1. CuPdAs [F-43m]: PBEsol+DMFT largest paramagnetic-state d-shell local moment at long times 0.019 μ_B, largest instantaneous d-shell magnetic moment 0.757 μ_B, ratio of the quasiparticle effective mass to the band mass 1.022
2. wurtzite boron monophosphide, +2% [11-20] uniaxial strain: r2SCAN meta-GGA cell volume per atom 11.8 A^3/atom; vs measured: unstrained BP (F-43m): volume 11.77 Å³/atom (diffraction)
3. Al₂TeSe₄ [I4/m, #87], -1% [110] uniaxial strain: SOGGA strain energy 0.390 meV per atom, σ (uniaxial, tension positive) -0.465 GPa
4. TiMoRu3Ni3 [P4mm]: DFT (PBEsol) cell volume per atom 12.7 A^3/atom
5. Sc₃YAlN₅ [I4mm, #107]: RS-DDH computed lowest direct bandgap 0.960 eV
6. calcium tellurate (CaTeO₄) [P2/c, #13]: r²SCAN+D3(BJ)-ATM harmonic mean of the directional hole effective masses 3.023 m_0
7. Hf₅Cr [Cmmm, #65]: r2SCAN meta-GGA density ρ 12.81 g/cm^3, mean distance to the closest neighbouring atom 2.813 Å, unit-cell edge length a 4.898 Å, unit cell dimension b 15.14 Å, lattice parameter c 3.302 Å, average first-shell bond length around the Hf site 3.160 Å
8. MgZnSe₂ [Pmn2₁, #31], fixed MgCdSe₂ cell: HSE06 hybrid DFT computed electronic band gap 1.98 eV
9. NaCaLuH₆ [P-6, #174]: HSE06 hybrid DFT cell volume per atom 10.9 A^3/atom
10. SrMg₂H₆ [P-31m, #162]: HISS elastic tensor component C33 60.50 GPa, elastic tensor component C44 25.63 GPa, Hill-averaged Poisson ratio 0.257, isotropic aggregate VP 5.927 km/s, vt (polycrystal) 3.391 km/s, Debye temperature from elastic constants 477.9 K
11. dimagnesium silicide (Mg₂Si) [Fm-3m, #225], biaxial ε∥ = -2%, (111) plane: LAK computed electronic band gap 0.66 eV; vs measured: unstrained Mg2Si (antifluorite, Fm-3m): band gap 0.77 eV (0 K)
12. CuNbO₃ [C2/m, #12]: DFT (PBEsol) ΔHf -1.98 eV atom⁻¹
13. MgZnPbSnS₄ [P2/m, #10], ε = +2.4% along [010], all other strain components zero: r2SCAN meta-GGA softest optical mode frequency at q = 0 (negative if unstable) -62.18 cm-1
14. Cs₂PbS₂O₈ [R-3m, #166]: HSE06 hybrid DFT computed lowest direct bandgap 6.006 eV
15. rock-salt aluminium nitride, biaxial ε∥ = +0.5%, (001) plane: WC computed electronic band gap 4.35 eV; vs measured: unstrained AlN (hexagonal): band gap 6.2 eV (300 K, direct)
16. Ni₉Cu₂Ag [C2/m, #12]: PBEsol+SOC mean density of states in a window of roughly ±0.4 eV centred on EF 1.321 states/eV per atom, maximum site-projected spin moment 0.643 μ_B, maximum absolute site-resolved orbital moment m_orb 0.054 μ_B
17. NaBTiO4 [I-4]: SCAN cell volume per atom 12.5 A^3/atom
18. MgAg2Al2 [C2/m], +2.4% biaxial strain in the (001) plane: r2SCAN meta-GGA mean density of states in a window of roughly ±0.2 eV centred on EF 0.228 states/eV per atom, ⟨σ∥⟩ (tension positive) 2.449 GPa
19. TaRhPdAg [Pmmm, #47]: HSE06 hybrid DFT vt (polycrystal) 2.016 km/s, Debye temperature from elastic constants 271.7 K
20. ScIn₃O₆ [P-6m2, #187]: HSE06 hybrid DFT cell volume per atom 13.1 A^3/atom
21. ZnGa₂SeSTe₂ [P1, #1]: WC computed lowest direct bandgap 1.195 eV
22. Ba₃SrBr₄I₄ [I4mm, #107]: DFT (PBEsol) electron effective mass m* 0.48 m_0
23. YAgSeTe [R-3m, #166]: PET-OMat-S (machine-learned potential) elastic tensor component C44 19.17 GPa, Hill-averaged Poisson ratio 0.371, isotropic aggregate VP 3.389 km/s, vt (polycrystal) 1.532 km/s, Debye temperature from elastic constants 170.3 K
24. CoCu₄Sn [F-43m, #216]: WC (remark: not the ground state; doubtful) maximum site-projected spin moment 1.264 μ_B
25. Ta₃NbMo₂C₆ [P3m1, #156]: PET-OMAD-S (machine-learned potential) elastic tensor component C44 188.6 GPa, Hill-averaged Poisson ratio 0.290, isotropic aggregate VP 6.594 km/s, vt (polycrystal) 3.588 km/s, Debye temperature from elastic constants 540.8 K
26. TiMg [P4/nmm, #129]: PET-MAD-S 1.6 (machine-learned potential) cell volume per atom 19.7 A^3/atom
27. MgScRh [I4mm, #107]: r2SCAN meta-GGA cell volume per atom 18.4 A^3/atom
28. MgBeZn₄Te₆ [P3m1, #156]: PET-OMat-S (machine-learned potential) Hill shear modulus 19.63 GPa, Young's modulus (Voigt–Reuss–Hill average) 51.04 GPa, elastic tensor component C11 72.15 GPa, elastic tensor component C12 29.58 GPa, elastic tensor component C13 24.19 GPa, elastic tensor component C33 82.76 GPa
29. Ba₂AgP [R3m, #160]: DFT (PBEsol) (remark: doubtful) average ε∞ 11.10, long-wavelength refractive index n∞ averaged over polarisation directions 3.331
30. Y2In3Ga3N8 [P3m1]: PET-OMAD-S (machine-learned potential) cell volume per atom 14.5 A^3/atom
31. BeZnS₂ [Cm, #8]: HLE17 electron effective mass m* 0.33 m_0
32. SnPt₃Te₈ [C2/m, #12]: rev-vdW-DF2 ΔHf -0.25 eV atom⁻¹